Simulation summary

Compound & Symmetry & Method & Result & measured \\
\hline
monoclinic RuZnLaSrO6 & Pc & HSE06 & calculated least direct gap 2.79 eV & - \\
Hg2BeTe3 & Imm2 & HSE06 & calculated least direct gap 0.99 eV & - \\
rhombohedral ZnBa3O4 & R-3c & HSE06 & calculated least direct gap 3.49 eV; calculated band gap with spin-orbit coupling 3.45 eV; density 6.04 g/cm³; energy above competing phases 34 meV/atom & - \\
MgHg2S3 & Imm2 & HSE06 & calculated least direct gap 1.54 eV; calculated band gap with spin-orbit coupling 1.53 eV & - \\
tetragonal AlGaAg2Te4 & I-4 & HSE06 & calculated least direct gap 1.64 eV; calculated band gap with spin-orbit coupling 1.43 eV & - \\
Co10Ge3O16 & R-3m & HSE06 & calculated least direct gap 3.43 eV; calculated band gap with spin-orbit coupling 3.30 eV & - \\
tetragonal Ti2Sc2O7 & I-4 & HSE06 & calculated least direct gap 4.43 eV & - \\
monoclinic Cu2GeS3 & Cc & HSE06+D3 & calculated least direct gap 1.51 eV; calculated band gap with spin-orbit coupling 1.50 eV; density 4.60 g/cm³; energy above competing phases -30 meV/atom & band gap = 1.65 eV (powder, 295 K, quantum-efficiency edge), band gap = 1.59 eV (exciton photoluminescence), density = 4.36 g/cm³ \\